According to r2SCAN, PrThB4C4 (space group P4/m, No. 83) (remark: 4f levels left out) has a calculated band-gap energy of 0.00 eV. According to r2SCAN+rVV10, K2NbO3Cl (space group Aem2, No. 39) has a calculated band-gap energy of 2.50 eV. At the GW (G0W0 from HSE06) level, rutile platinum dioxide (start: HSE06) shows a calculated band-gap energy of 0.96 eV. In the lab, PtO2 (P-3m1) shows a band gap of 1.3 eV (film, optical). According to HSE06, BaYCuTe3 (space group Cmcm, No. 63) has a calculated band-gap energy of 1.17 eV. According to PBE0, CaH4P2O8 (space group P-1) has a calculated band-gap energy of 8.38 eV. According to r2SCAN+rVV10, KSn2F5 (potassium pentafluorodistannate(II)) (space group P-1, No. 2) has a calculated band-gap energy of 3.43 eV. At the HSE06 level, Ca3MgNb2O9 (space group P3c1, No. 158) shows a calculated band-gap energy of 4.89 eV. According to HSE06, CdSnSBr2 (space group Cmcm, No. 63) has a calculated band-gap energy of 2.98 eV. When CdSnSBr2 (orthorhombic) is measured, the band gap is 2.72 eV. At the HSE06 level, Sr2LaTaO6 (space group P2_1/c, No. 14) shows a calculated band-gap energy of 5.32 eV. At the HSE06 level, RbLiMoO4 (rubidium lithium molybdate) (space group Pc, No. 7) shows a calculated band-gap energy of 6.11 eV. At the PBE level, Cu2MgTe2 (space group P-3m1, No. 164) shows a calculated band-gap energy of 0.19 eV. According to HSE06, LiNb3O8 (lithium triniobate) (space group P2_1/c, No. 14) has a calculated band-gap energy of 4.74 eV. In experiments on it, the band gap is 3.89 eV (powder, optical absorption edge).